Simulation summary

crystal  symmetry  system  theory  remark  result  lab value
rhombohedral Ti$_{2}$GaC  R3m  -2% uniaxial strain along [1-100]  r²SCAN+SOC  -  DOS near E$_{F}$ (about ±0.2 eV) 0.299 states/eV per atom; mean Fermi velocity ⟨v$_{F}$⟩ 4.666 10⁵ m/s  -
cubic WPt$_{7}$  Fm-3m  -  PBEsol+SOC  doubtful  DOS near E$_{F}$ (about ±0.2 eV) 1.214 states/eV per atom  -
hexagonal Ti$_{3}$Sn  P6$_{3}$/mmc  on the lattice of Hf3Sn  DFT-r2SCAN  -  DOS near E$_{F}$ (about ±0.2 eV) 1.312 states/eV per atom  -
hexagonal InYAl  P-62m  -  DFT-r2SCAN  -  DOS near E$_{F}$ (about ±0.2 eV) 0.580 states/eV per atom  -
tetragonal Ti$_{2}$CoNi  I4/mmm  on the lattice of Ti2CoAl  DFT (LDA)  -  DOS near E$_{F}$ (about ±0.2 eV) 1.640 states/eV per atom  -
hexagonal Pd$_{2}$Se  P6$_{3}$/mmc  -  r²SCAN+rVV10  -  DOS near E$_{F}$ (about ±0.2 eV) 0.550 states/eV per atom  -
rhombohedral Ru$_{3}$PtAl$_{4}$  R-3m  -  BLYP  -  DOS near E$_{F}$ (about ±0.2 eV) 0.324 states/eV per atom  -
rhombohedral GeSb$_{2}$Se$_{2}$Te$_{2}$  R-3m  -  WC  -  DOS near E$_{F}$ (about ±0.2 eV) 0.460 states/eV per atom  -
AuZrP2  P4/nmm  -  DFT-r2SCAN  -  DOS near E$_{F}$ (about ±0.2 eV) 0.358 states/eV per atom  -
tetragonal ordered Hf$_{0.2}$Ti$_{0.8}$N  I4/mmm  -  DFT-PBEsol  -  DOS near E$_{F}$ (about ±0.2 eV) 0.407 states/eV per atom; Voigt–Reuss–Hill shear modulus 188.1 GPa; polycrystalline Young's modulus (Hill) 463.6 GPa; elastic tensor component C$_{11}$ 530.8 GPa; elastic tensor component C$_{12}$ 221.5 GPa; elastic tensor component C$_{13}$ 126.7 GPa  Hf0.2Ti0.8N (alloy, Fm-3m): Young's modulus 447 GPa (film, Berkovich nanoindentation)
cubic Ba$_{4}$Pd  Pm-3m  on the lattice of Ba4Ni  MS-B86bl  -  DOS near E$_{F}$ (about ±0.2 eV) 0.817 states/eV per atom  -
tetragonal CuAl$_{6}$  I4/mmm  -1.5% biaxial strain in the (001) plane  DFT-PBEsol  -  DOS near E$_{F}$ (about ±0.2 eV) 0.364 states/eV per atom; energy difference ΔE with respect to the unstrained lattice 2.723 meV atom⁻¹; average of the two in-plane principal stresses (tension taken as positive) -2.032 GPa  -
orthorhombic Co$_{3}$Cu  Pmmn  -  DFT-HSE06  -  DOS near E$_{F}$ (about ±0.2 eV) 0.223 states/eV per atom; spin polarization ratio near the Fermi energy -0.09 %; largest single-site spin moment (m$_{max}$) 2.143 Bohr magnetons  -
tetragonal TaRu  -  +0.75% uniaxial strain along [001]  DFT-r2SCAN  -  DOS near E$_{F}$ (about ±0.2 eV) 0.927 states/eV per atom; mean Fermi velocity ⟨v$_{F}$⟩ 5.141 10⁵ m/s; energy difference ΔE with respect to the unstrained lattice 0.566 meV atom⁻¹; uniaxial tensile stress (negative in compression) 1.594 GPa  -
Ti5Ta4Co  P4/mmm  -  DFT-HSE06  -  DOS near E$_{F}$ (about ±0.2 eV) 0.962 states/eV per atom  -
rhombohedral Pb$_{6}$Si$_{3}$C  R3m  -  rMS-RPBEl  -  DOS near E$_{F}$ (about ±0.2 eV) 0.226 states/eV per atom  -